Simulation summary

With MACE-MPA-0 (machine-learned potential), we obtain for intermetallic Pt7Cu (Fm-3m, No. 225) a volume of 15.2 Å³/atom. Measurements on Pt7Cu (Fm-3m) find a volume of 14.77 Å³/atom (diffraction).
With DFT-PBEsol, we obtain for SrTa4O11 (P6322) (at 8 GPa) a computed smallest direct gap of 3.887 eV.
With PET-MAD-S 1.6 (machine-learned potential), we obtain for La2Rh2PdGa3 (Amm2) a volume of 20.5 Å³/atom.
Calculations on SnBr2I2 (C2/c) (at 0.5 GPa) with rev-vdW-DF2 yield a volume of 38.1 Å³/atom.
With optB88-vdW, we obtain for Pt3Cd7 (Im-3m) a density of states within about 0.4 eV of the Fermi level of 0.384 states/eV per atom.
Calculations on MnCoSi (P-62m) with DFT-PBEsol yield a net moment of 1.10 μB/atom.
With DFT-HSE06, we obtain for Sc2InGaN4 (Pm) a density of 4.930 g/cm³ and a mean distance to the nearest neighbour of 2.035 Å.
With optB86b-vdW, we obtain for the titanium oxide Ti6O (P-31m, No. 162) a density of states within about 0.2 eV of the Fermi level of 0.786 states/eV per atom.